First-principles data

Within DFT-HSE06, IrAsTe (P213, No. 198) is found to have a calculated direct band gap of 2.040 eV.
Within RS-DDH, CsO4Br (F-43m, No. 216) (on the lattice of CsO4Cl) is found to have a calculated direct band gap of 7.994 eV.
Within DFT-HSE06, Ba2AlTaO6 (Fm-3m, No. 225) is found to have a calculated direct band gap of 5.232 eV.
N3Cl (Cmc21, No. 36) (at 8 GPa) was studied in GW (G0W0@PBE), where its calculated direct band gap equals 4.471 eV.
Within TASK, Ba2Ag5LaSe5S (Cm, No. 8) is found to have a calculated direct band gap of 2.253 eV.
Within TPSSh, Pb2Sn2S3Se (R-3m) is found to have a calculated direct band gap of 0.179 eV.
Within B1WC, In2AlP2N (P3m1) (remark: doubtful: the run may have ended in a false, metastable or unconverged electronic or spin state) is found to have a calculated direct band gap of 0.335 eV.
Within GW (G0W0@HSE06), LaAuOS (P4/nmm, No. 129) is found to have a calculated direct band gap of 1.459 eV.
Within HISS, GaAl2N3 (Cc, No. 9) is found to have a calculated direct band gap of 5.353 eV. Measurements on GaAl2N3 (alloy, P63mc) find a band gap of 4.87 eV (film, optical transmittance and reflectance).
Within DFT-PBEsol, K2Na2SnO4 (C2/m, No. 12) is found to have a calculated direct band gap of 1.298 eV.
Al4P3As (Amm2) (on the lattice of Ga4P3As) was studied in DFT-HSE06, where its calculated direct band gap equals 2.134 eV.
Within r2SCANh, NaO2Cl (Cmcm, No. 63) is found to have a calculated direct band gap of 4.359 eV.